Computed values

Formula; Symmetry; Case; Method; Remark; Result; experiment
GeSb2S4; No. 160; -; rVV10; -; "shear modulus (Hill average) 23.14 GPa; Young's modulus (Hill average) 58.11 GPa; elastic constant C11 91.20 GPa; elastic constant C12 31.15 GPa; elastic constant C13 24.10 GPa"; -
TaTiIr4; No. 216; -; PET-MAD-S 1.6 (machine-learned potential); -; lowest optical phonon at the zone centre (negative if imaginary) -125.9 cm⁻¹; -
ordered BiSbS1.5Te1.5; No. 160; -; r2SCAN+D3(BJ); doubtful: it includes the strain energy of another functional's geometry; formation energy -0.31 eV/atom; -
Ge2Bi2S5; No. 8; -; r²SCAN; -; volume 25.4 Å³/atom; -
TiMo3Ge8; No. 6; -; GGA-PBE; -; density of states within about 0.4 eV of the Fermi level 0.361 states/eV per atom; -
GeBiSbTe4; I-4m2; -; LDA; -; formation energy 0.02 eV/atom; -
L12-ordered Au3Cu; -; -; optB88-vdW; -; volume 16.6 Å³/atom; volume = 15.58 Å³/atom (diffraction)
CsAlSiO4; Pnc2; -; SevenNet-l3i5 (machine-learned potential); -; bulk modulus 56 GPa; CsAlSiO4 (ABW framework type zeolite, orthorhombic, Pna21): bulk modulus = 42 GPa (298 K, third-order Birch-Murnaghan fit, synchrotron powder X-ray diffraction)
Nb5VN3; No. 8; biaxial ε∥ = -0.75%, (001) plane; RPBE; -; density of states within about 0.2 eV of the Fermi level 0.442 states/eV per atom; -
Ni4TiSiO8; No. 216; +0.8% axial strain in the [001] direction; GGA-PBEsol; -; volume 9.7 Å³/atom; -
Li2NbBiO6; No. 148; biaxial ε∥ = +1.5%, (0001) plane; r²SCAN; -; theoretical band gap 1.39 eV; -
ScInAlN3; No. 156; -; LDA; -; static dielectric constant 32.4; -